Compound  Space group  Case  measured  Theory  Remark  Result
B3Sb2As  P3m1  -  -  HSE  -  theoretical widest gap in the density of states around EF 1.282 eV; theoretical E_LUMO − E_HOMO 1.282 eV
LiNbO3-type ZnSnO3  R3c  -  band gap 3.4 eV  HISS  -  theoretical widest gap in the density of states around EF 4.498 eV; theoretical E_LUMO − E_HOMO 4.498 eV
BaCu3InS4  Ama2  germanium atom occupying an indium lattice site (GeIn), 1 out of 4  undoped BaCu3InS4 (Ama2): band gap 2.02 eV (UV-vis diffuse reflectance)  r2SCAN+SOC  -  theoretical widest gap in the density of states around EF 0.825 eV; theoretical E_LUMO − E_HOMO 0.000 eV
alpha-SrSiO3  -  sulfur atom occupying an oxygen lattice site (SO) (site 4 of 5), 1 out of 18  -  HSE  -  theoretical widest gap in the density of states around EF 5.568 eV; theoretical E_LUMO − E_HOMO 5.568 eV
Ag2InGaTe4  I-42m  Al substituting for In, 1 in 4  AgGa0.5In0.5Te2 (alloy, I-42d): band gap 1.12 eV (film, 295 K, optical absorption edge)  HSE  -  theoretical widest gap in the density of states around EF 0.708 eV; theoretical E_LUMO − E_HOMO 0.708 eV
La2Ti2SiO9  C2/m  calcium atom occupying a lanthanum lattice site (CaLa) (19-fold site), 1 out of 4  -  mBEEF  -  theoretical widest gap in the density of states around EF 1.619 eV; theoretical E_LUMO − E_HOMO 1.176 eV
LiOH  P4/nmm  neutral native lithium interstitial (Li_i), calculated in a cell of 48 atoms  -  PBEsol+D3(BJ)  -  theoretical widest gap in the density of states around EF 4.172 eV; theoretical E_LUMO − E_HOMO 0.000 eV
double perovskite MgLa2GeO6  -  barium atom occupying a lanthanum lattice site (BaLa), 1 out of 6  -  HSE  -  theoretical widest gap in the density of states around EF 5.402 eV; theoretical E_LUMO − E_HOMO 0.000 eV; M_tot per cell 1 Bohr magnetons; highest spin magnetic moment among all atomic sites 0.285 Bohr magnetons
ordered InSe0.75S0.25  Pm  -  -  GW (G₀W₀@r2SCAN)  -  theoretical widest gap in the density of states around EF 1.385 eV; theoretical E_LUMO − E_HOMO 1.385 eV
cubic Ba₂O₆SbTb  Fm3̄m  Tb-site In, substitution level 1/4  -  r2SCANh  doubtful  theoretical widest gap in the density of states around EF 2.275 eV
HgZn5Se3Te3  P3m1  sulfur atom occupying a selenium lattice site (SSe) (site 2 of 3), 1 out of 12  -  SOGGA  -  theoretical widest gap in the density of states around EF 0.309 eV; theoretical E_LUMO − E_HOMO 0.309 eV
Sc5In2AlN8  C222  C substituting for N (next to 1 Al, 1 In and 4 Sc), 1 in 16  -  LDA  -  theoretical widest gap in the density of states around EF 0.747 eV; theoretical E_LUMO − E_HOMO 0.000 eV
ordered Mg0.2Zn0.8O  Immm  silver atom occupying a zinc lattice site (AgZn) (site 2 of 2), 1 out of 20  Mg0.2Zn0.8O (alloy, wurtzite, P63mc): optical gap 3.75 eV (film, 300 K, nominal composition, Mg fraction 0.1725 by EDX, Tauc plot of absorption)  GW (G₀W₀@r2SCAN)  -  theoretical widest gap in the density of states around EF 1.734 eV; theoretical E_LUMO − E_HOMO 1.734 eV
wurtz-stannite AgCd2GaS4  -  germanium atom occupying a sulfur lattice site (GeS) (site 1 of 3), 1 out of 16  undoped AgCd2GaS4 (orthorhombic, Pmn21): optical gap 2.15 eV (300 K)  evGW0@r2SCAN  doubtful  theoretical widest gap in the density of states around EF 1.132 eV
Bi2Se3  P21/m  -  Bi2Se3 (rhombohedral tetradymite, R-3m): band gap 0.22 eV (10 K, luminescence)  GGA-PBEsol  -  theoretical widest gap in the density of states around EF 0.816 eV; theoretical E_LUMO − E_HOMO 0.816 eV
cotunnite HfO2  -  -  HfO2 (phase not stated): band gap 5.6 eV  LDA  -  theoretical widest gap in the density of states around EF 3.286 eV; theoretical E_LUMO − E_HOMO 3.286 eV
Cd8SSe2Te5  Pmm2  neutral Se-on-Te antisite (site 1 of 3), 32-atom cell  -  HLE17  -  theoretical widest gap in the density of states around EF 1.125 eV; theoretical E_LUMO − E_HOMO 1.125 eV
beta-CsBiS2  -  neutral cesium monovacancy (VCs), calculated in a cell of 32 atoms  undoped CsBiS2 (β, CsSbS2 type, P21/c): band gap 1.43 eV  HSE  -  theoretical widest gap in the density of states around EF 1.584 eV; theoretical E_LUMO − E_HOMO 0.369 eV; M_tot per cell 0.999 Bohr magnetons; highest spin magnetic moment among all atomic sites 0.124 Bohr magnetons
Al7P3As4  R3m  neutral arsenic monovacancy (VAs) (site 4 of 4), calculated in a cell of 42 atoms  -  HSE  doubtful  theoretical widest gap in the density of states around EF 0.803 eV; M_tot per cell 0.500 Bohr magnetons; highest spin magnetic moment among all atomic sites 0.031 Bohr magnetons
hexagonal perovskite BaNiO3  -  sodium atom occupying a barium lattice site (NaBa), 1 out of 6  -  r²SCAN  -  theoretical widest gap in the density of states around EF 1.723 eV; theoretical E_LUMO − E_HOMO 0.000 eV
Rb2HgC4N4  Fd-3m  -  -  GGA-PBEsol  -  theoretical widest gap in the density of states around EF 5.876 eV; theoretical E_LUMO − E_HOMO 5.876 eV
rock-salt CaO  Fm-3m  Si substituting for O, 1 in 16  undoped CaO (rocksalt, Fm-3m): band gap 6.9 eV  r²SCAN  -  theoretical widest gap in the density of states around EF 1.360 eV; theoretical E_LUMO − E_HOMO 0.000 eV
ordered Ga0.625Al0.375N  R3m  boron atom occupying a gallium lattice site (BGa) (site 4 of 5), 5% B doping  -  GGA-PBEsol  -  theoretical widest gap in the density of states around EF 2.138 eV; theoretical E_LUMO − E_HOMO 2.138 eV
Cu3PSe4  Pmn21  Te substituting for P, 1 in 4  undoped Cu3PSe4 (Pmn21): band gap 1.4 eV (powder, 295 K, diffuse reflectance)  HSE  doubtful: a missing or small moment may come from starting with too little spin, or none  theoretical widest gap in the density of states around EF 0.739 eV; theoretical E_LUMO − E_HOMO 0.000 eV
Ga2GeO5  Pnnm  tungsten atom occupying a germanium lattice site (WGe), 1 out of 4  -  optB88-vdW  doubtful: the moment doesn't fit the electron count, so bands are partly filled on this k-mesh  theoretical widest gap in the density of states around EF 2.579 eV; theoretical E_LUMO − E_HOMO 0.000 eV
FrHClBr  Pm  neutral bromine monovacancy (VBr), calculated in a cell of 32 atoms  -  PBE0-1/3  -  theoretical widest gap in the density of states around EF 4.741 eV; theoretical E_LUMO − E_HOMO 4.741 eV; M_tot per cell 1 Bohr magnetons; highest spin magnetic moment among all atomic sites 0.306 Bohr magnetons
KInP  C2/m  -  -  HSE  -  theoretical widest gap in the density of states around EF 1.138 eV; theoretical E_LUMO − E_HOMO 1.138 eV
Tl4Br3At  Cmmm  Zn substituting for Tl (next to 2 At and 4 Br), 1 in 16  -  RS-DDH  doubtful  theoretical widest gap in the density of states around EF 1.325 eV
wolframite-type MgMoO4  P2/c  phosphorus atom occupying a magnesium lattice site (PMg), 1 out of 4  MgMoO4 (C2/m): optical gap 4.97 eV (the energy at which the edge's Urbach tails converge, from 100 to 500 K, by optical absorption, on a single crystal)  HSE  doubtful: two programs disagree under PBEsol  theoretical widest gap in the density of states around EF 1.700 eV
two-layer pseudowollastonite (CaSiO3)  -  antimony atom occupying a calcium lattice site (SbCa) (site 2 of 2), 1 out of 6  -  DD-r2SCANH  doubtful  theoretical widest gap in the density of states around EF 3.846 eV
CdBiS2Cl  C2/m  -  -  HSE  -  theoretical widest gap in the density of states around EF 2.615 eV; theoretical E_LUMO − E_HOMO 2.615 eV
M-YTaO4  C2/c  molybdenum atom occupying an yttrium lattice site (MoY), 1 out of 8  undoped YTaO4 (C2/c): optical gap 5.0 eV (single crystal, absorption edge from Tauc plots of polarized transmittance)  HSE  -  theoretical widest gap in the density of states around EF 3.245 eV; theoretical E_LUMO − E_HOMO 3.245 eV; M_tot per cell 3 Bohr magnetons; highest spin magnetic moment among all atomic sites 1.950 Bohr magnetons